Calculated properties

- δ-YH2 (Fm-3m): DFT (PBEsol) unit-cell parameter a 5.153 Å; vs experiment: a = 5.2 Å (fcc (beta phase, fluorite type), 300 K, quoted from earlier experiments)
- calcite-type CdCO3: rVV10 unit-cell parameter a 5.013 Å, c-axis length 16.308 Å; vs experiment: a = 4.92, c = 16.298 Å (calcite type (otavite), 299 K, X-ray diffraction)
- rutile CrO2 (P42/mnm, no. 136): revPBE unit-cell parameter a 4.474 Å, c-axis length 2.937 Å; vs experiment: a = 4.41, c = 2.91 Å (tetragonal)
- Ce1 K2 O8 P2 (I41/amd, no. 141): LAK unit-cell parameter a 6.872 Å, c-axis length 17.708 Å; vs experiment: a = 7.032, c = 16.68 Å (diffraction)
- Ge3 V5 (I4/mcm, no. 140): revPBE+D3 unit-cell parameter a 9.400 Å, c-axis length 4.730 Å; vs experiment: a = 9.566, c = 4.841 Å (polycrystal, powder X-ray diffraction)
- BaMnF4 (Cmc21): vdW-DF2 unit-cell parameter a 4.331 Å, unit-cell parameter b 15.387 Å, c-axis length 6.109 Å; vs experiment: a = 4.22 Å (on the paper's own axes)
- RbCuZrSe3 (Cmcm): AM05 unit-cell parameter a 3.872 Å, unit-cell parameter b 15.447 Å, c-axis length 10.092 Å; vs experiment: a = 3.895 Å (single crystal, 293 K, single-crystal X-ray diffraction, on the paper's own axes)
- phenakite-type Li2BeF4: MS2 unit-cell parameter a 13.263 Å, c-axis length 8.859 Å; vs experiment: a = 13.19, c = 8.87 Å (H1_3 type)
- beta-GeS2 (P21/c, no. 14): vdW-DF3-opt2 unit-cell parameter a 6.728 Å, unit-cell parameter b 16.177 Å, c-axis length 11.219 Å, angle β between lattice vectors a and c 90.94 deg; vs experiment: a = 6.695, b = 16.037, c = 11.423 Å (monoclinic layered, single crystal, 300 K, single-crystal X-ray diffraction, on the paper's own axes)
- B2 NiAl (Pm-3m, no. 221): r2SCANh unit-cell parameter a 2.855 Å; vs experiment: a = 2.887 Å (298 K)
- Nb (Im-3m): HSEsol unit-cell parameter a 3.272 Å; vs experiment: a = 3.3 Å (cubic)
- In1 P1 S4 (I-4, no. 82): BLYP unit-cell parameter a 6.065 Å, c-axis length 9.395 Å; vs experiment: a = 5.59 Å (tetragonal)